DFT results

crystal & symmetry & system & functional & remark & result & expt. \\
\hline
B1 barium selenide & - & - & r²SCAN & - & elastic stiffness constant C$_{11}$ 88.1 GPa; elastic stiffness constant C$_{12}$ 14.1 GPa; elastic stiffness constant C$_{13}$ 14.1 GPa; elastic stiffness constant C$_{33}$ 88.1 GPa; elastic stiffness constant C$_{44}$ 16.5 GPa; elastic stiffness constant C$_{66}$ 16.5 GPa & - \\
spinel manganese ferrite & - & cell and ions relaxed in r2SCAN+U & LC-ωPBE & - & calculated E$_{g}$ (direct) 6.54 eV & - \\
LaV$_{2}$Al$_{20}$ & Fd$\bar{3}$m, no. 227 & - & HSE06 & - & enthalpy of formation -0.2 eV/atom & - \\
rock-salt chromium nitride & Fm$\bar{3}$m, no. 225 & - & BLYP & the same as without the splitting, since it is a metal in BLYP & highest Γ-point phonon frequency including LO-TO splitting 503 cm⁻¹ & - \\
Fe$_{2}$Ge$_{3}$ & P$\bar{4}$c2, no. 116 & - & revTPSS & - & unit cell dimension a 5.466 Å; c 8.834 Å & a = 5.585, c = 8.94 Å \\
CaF2 & Fm-3m & - & OFR2 & - & elastic stiffness constant C$_{33}$ 172 GPa; elastic stiffness constant C$_{44}$ 35.5 GPa; elastic stiffness constant C$_{66}$ 35.5 GPa & C44 34.7 GPa (fluorite, single crystal, 293 K, ultrasonic), C66 33.8 GPa (fluorite, single crystal) \\
Ni3TeO6 & R3 & - & HSEsol & - & calculated band gap E$_{g}$ 3.5 eV & optical gap 2.6 eV (roughly, the onset of strong interband transitions, at 4.2 and 300 K, from optical transmittance, on a single crystal) \\
Zr2InC MAX phase & P63/mmc & - & B3LYP & - & K$_{0}$ 119 GPa & bulk modulus 127 GPa (MAX phase) \\
Pb3O4 & P42/mbc & - & B3LYP & - & enthalpy of formation -1.1 eV/atom & formation enthalpy -723 kJ/mol (298 K) \\
rock-salt RbBr & Fm-3m & - & MACE-MPA-0 (a learned potential that was trained on PBE), at its own relaxed structure and not DFT's & - & enthalpy of formation -1.8 eV/atom & formation enthalpy -394 kJ/mol (cubic, 298 K) \\
orthorhombic potassium thioantimonate & - & - & r2SCAN0 & - & enthalpy of formation -1.1 eV/atom & - \\
Zn$_{2}$Mo$_{3}$O$_{8}$ & P6$_{3}$mc, no. 186 & - & r2SCAN+rVV10 & - & mean atomic volume 11 Å³ per atom & volume 11.03 Å³/atom (293 K, diffraction) \\
GdScS$_{3}$ & Pnma, no. 62 & - & r2SCAN+D3 & in its own antiferromagnetic order & net magnetic moment μ 0.0 μ_B/atom & - \\
indium antimonide-I & - & - & optB88-vdW & - & enthalpy of formation -0.1 eV/atom & formation enthalpy -30.5 kJ/mol (298.15 K) \\
YInO3 & P63cm & - & BLYP & - & electronic contribution to the dielectric constant 4.43 & - \\
CsCl-type cesium iodide & - & - & rVV10 & - & effective isotropic shear modulus μ 8.84 GPa; isotropic Young's modulus 22.3 GPa; Poisson coefficient ν in the isotropic approximation 0.258; elastic stiffness constant C$_{11}$ 27.3 GPa; elastic stiffness constant C$_{12}$ 9.3 GPa; elastic stiffness constant C$_{13}$ 9.3 GPa & shear modulus 7.37 GPa (CsCl type, 286 K, Hill average from single-crystal constants, ultrasonic pulse), Young's modulus 18 GPa (cubic, 293 K, polycrystal average from single-crystal data), Poisson's ratio 0.258 (CsCl type, 298 K, Hill average of measured single-crystal constants, ultrasonic pulse), C11 24.6 GPa (CsCl structure, 298 K, adiabatic), C12 6.7 GPa (single crystal, 298 K, adiabatic) \\
NaVSi2O6 & C2/c & - & MS2 & - & K$_{0}$ 126 GPa & bulk modulus 114.7 GPa (single crystal, single-crystal XRD in diamond-anvil cell to 11 GPa) \\
C14 TiCr$_{2}$ & - & - & r2SCAN+D3 & - & net magnetic moment μ 0.0 μ_B/atom & - \\
scheelite-type PbWO4 & I41/a & - & LDA & - & effective isotropic shear modulus μ 24.8 GPa; isotropic Young's modulus 67.6 GPa; Poisson coefficient ν in the isotropic approximation 0.365; elastic stiffness constant C$_{11}$ 125 GPa; elastic stiffness constant C$_{12}$ 87.7 GPa; elastic stiffness constant C$_{13}$ 58.7 GPa & - \\
Cs$_{2}$MgGe$_{3}$Se$_{8}$ & P2$_{1}$2$_{1}$2$_{1}$, no. 19 & r2SCAN+rVV10 optimized structure & HSE06 & - & calculated band gap E$_{g}$ 2.5 eV & band gap 2.04 eV (orthorhombic) \\
EuZnGeS$_{4}$ & Fddd, no. 70 & - & HSE06 & - & enthalpy of formation -1.1 eV/atom & - \\
chalcopyrite CuInSe2 & I-42d & - & optB86b-vdW & - & K$_{0}$ 58 GPa & bulk modulus 72 GPa (X-ray diffraction in a diamond anvil cell) \\
LiMgVO$_{4}$ & Cmcm, no. 63 & - & revPBE & of the electrons alone, at long wavelengths & refractive index 1.87; birefringence δ 0.0237 & - \\
Nd2Ti2O7 & P21 & - & r2SCANh & - & mean atomic volume 12 Å³ per atom & volume 12.26 Å³/atom (293 K, diffraction) \\